compound & space group & system & measured & functional & remark & result \\
\hline
(0001)-oriented corundum-type In2O3 surface & - & 9.8-Å-thick slab & In2O3 (Ia-3): electron affinity 4.5 eV & optB88-vdW & - & electron affinity 5.4 eV \\
TiOCl & No. 59 & sheet, 1-layer & - & r2SCAN+D3(BJ) & - & mean distance to the nearest neighbour 2.123 Å; height between the outermost atoms 5.027 Å; lattice constant a 3.228 Å; lattice constant b 3.959 Å \\
(110)-oriented gamma TiAl surface & - & 4.0-Å-thick slab & - & PET-MAD-S 1.6 (machine-learned potential) & - & surface energy 1.8 J/m2 \\
(110)-oriented diamond cubic Si surface & No. 227 & 7.7 Å slab, dangling bonds saturated with H & - & DFT-LDA & - & ionization energy 4.8 eV \\
InGaSeTe & No. 156 & sheet, 2-layer stack & - & PBE+D3(BJ) & - & cleavage energy 0.2 J/m2 \\
defect chalcopyrite HgGa2Se4 & I-4 & Bi substituting for Se, 12.5% Bi & - & r²SCAN & - & lattice constant a 5.813 Å; lattice constant c 11.26 Å; mean distance from the doped site to its 3 nearest neighbours 2.762 Å; change in volume per atom 3.753 % \\
(110)-oriented zinc-blende GaBi surface & No. 216 & 11.2-Å-thick slab & - & r²SCAN & - & surface energy 0.4 J/m2 \\
β-SnTe & - & neutral vacant Sn site, 32-atom supercell, Te-rich conditions & - & DFT-LDA & - & formation energy 0.5 eV \\
La2NiS4 & I4/mmm & (100) surface, 9.4 Å film & - & GGA-PBE & - & work function 5.1 eV \\
alpha-Zr & - & - & a = 3.23, c = 5.15 Å (cph) & GGA-PBEsol & - & lattice constant a 3.183 Å; lattice constant c 5.117 Å \\
(11-20)-oriented RbLuOS surface & No. 160 & 7.4-Å-thick slab & - & r²SCAN & - & calculated band gap 2.9 eV \\
(100)-oriented SnPb2CGe2 surface & No. 119 & 4.2-Å-thick slab & - & GGA-PBE & doubtful: it includes the strain energy of another functional's geometry & surface energy 0.4 J/m2 \\
CsZrBr3 & P63/mmc & (10-10) surface, 13.8 Å film & - & GGA-PBEsol & - & density of states within about 0.2 eV of the Fermi level 0.504 states/eV per atom \\
TaSiAs & No. 129 & - & a = 3.499, c = 7.857 Å (tetragonal) & r²SCAN & - & lattice constant a 3.501 Å; lattice constant c 7.876 Å \\
(001)-oriented Co surface & No. 225 & 8.7-Å-thick slab & Co (fcc, Fm-3m): work function 5 eV & GGA-PBEsol & - & work function 4.8 eV \\
PdGa5 & I4/mcm & Ni substituting for Pd, 1 in 4 & - & GGA-PBEsol & - & lattice constant a 6.362 Å; lattice constant c 9.878 Å; mean distance from the doped site to its 10 nearest neighbours 2.572 Å; change in volume per atom -1.804 % \\
(010)-oriented NaLi2Sc3N3Cl3 surface & No. 8 & 10.0-Å-thick slab & - & GGA-PBEsol & - & electron affinity 2.2 eV \\
hcp Ru & P63/mmc & (0001) surface, 8.5 Å film & - & GGA-PBE & - & density of states within about 0.2 eV of the Fermi level 1.281 states/eV per atom \\
GeSi5N8 & Pm & - & - & GGA-PBE & - & volume 11 Å³/atom \\
BaSr & - & (010) film, about 13 Å thick ({110} on the underlying cubic axes), with K for the outermost Ba & - & GGA-PBEsol & - & work function 2.4 eV \\
Ru2GeSi & P21 & (100) surface, 14.4 Å film & - & PW91 & doubtful: it includes the strain energy of another functional's geometry & surface energy 1.7 J/m2 \\
(001)-oriented ZnSnO3 surface & No. 12 & 17.4-Å-thick slab & - & rigid-ion Morse (force field) & - & surface energy 1.1 J/m2 \\
BaAl4 & No. 139 & Si replacing Al (5-fold site), substitution level 1/20 & - & WC & - & density of states within about 0.4 eV of the Fermi level 0.323 states/eV per atom \\
GeCr2SiSe6 & - & neutral Ge on the Cr site in a sheet, 30-atom simulation cell & - & GGA-PBEsol & - & work function 5.0 eV \\
Pt2Pd3 & No. 12 & - & - & GGA-PBEsol & - & volume 15 Å³/atom \\
LiInO2 & I41/amd & Zn substituting for Li, 12.5% Zn & LiInO2 (I41/amd): optical gap 4.0 eV (from a Tauc plot, at an unstated temperature, by diffuse reflectance, on a powder) & GGA-PBE & - & calculated widest gap near the Fermi level 1.375 eV; calculated gap between filled and empty levels 0.000 eV \\
(11-20)-oriented AgGaNBr surface & No. 160 & 10.0-Å-thick slab & - & PET-MAD-S 1.6 (machine-learned potential) & - & surface energy 0.3 J/m2 \\
θ-Al2Cu & I4/mcm & (100) surface, 9.1 Å film & bulk Al2Cu (Al2Cu type, I4/mcm): band gap 0 eV (a metal, no gap) & PBEsol+D3(BJ) & - & calculated band gap 0.0 eV \\
Zn3Si2GeS9 & - & sheet & - & PBE+D3(BJ) & - & density of states within about 0.4 eV of the Fermi level 0.215 states/eV per atom \\
SrCaF4 & No. 123 & - & - & r²SCAN & - & bulk modulus 81 GPa \\
KLi4TaO5 & No. 2 & - & - & PW91 & doubtful: it includes the strain energy of another functional's geometry & formation energy -2.3 eV/atom \\
1T-HfS2 & - & sheet, 1-layer & - & DFT-LDA & - & ionization energy 6.4 eV \\